SrCa3Pb2Sn2O12 in P1 | HSE06 | conduction-band effective mass 0.42 m_0
Hf3S in #167 | r2SCAN | density of states within about 0.2 eV of the Fermi energy 0.620 states/eV per atom
B20 PtAl in #198, +0.8% biaxial strain in the (111) plane | WC | density of states within about 0.2 eV of the Fermi energy 0.213 states/eV per atom
GaAlNP in P-4m2 | PBEsol | incompressibility 122 GPa
LaWF6 in #225 | HSE06 | density of states within about 0.2 eV of the Fermi energy 1.619 states/eV per atom
LiBa2O6I in #225 | PBEsol (remark: without LO-TO splitting) | highest Γ-point phonon frequency 681 1/cm
In4PAsSb2 in #115 | PBEsol | Hill shear modulus 22.72 GPa | E_Hill 59.23 GPa | elastic modulus C11 84.68 GPa | elastic modulus C12 26.50 GPa | elastic modulus C13 39.88 GPa | elastic modulus C33 70.26 GPa
K2YCoO4 in #6 | PBEsol | vt (polycrystal) 2.420 km s⁻¹ | Debye temperature (elastic) 331.1 K
Pb3Hf2O7 in I4/mmm, on the lattice of Ba3Hf2O7 | PBEsol | calculated band gap Eg 1.98 eV
zinc-blende BP in F-43m, +2% uniaxial strain along [110], other dimensions held | GFN1-xTB (tight binding) | strain-induced change in total energy 5.149 meV/atom | uniaxial stress (+ tensile, − compressive) 6.737 GPa
c-BN, +2.25% shear strain between [110] and [001] | PBEsol (remark: without LO-TO splitting) | highest Γ-point phonon frequency 1077 1/cm; vs measured: unstrained BN (zinc blende (cubic), F-43m): highest zone-centre phonon 1056 cm⁻¹ (Raman scattering)
Hf4AgZn in #123 | MACE-MPA-0 (machine-learned potential) | elastic modulus C44 82.42 GPa | Hill-averaged Poisson ratio 0.312 | vL (polycrystal) 3.883 km s⁻¹ | vt (polycrystal) 2.028 km s⁻¹ | Debye temperature (elastic) 248.4 K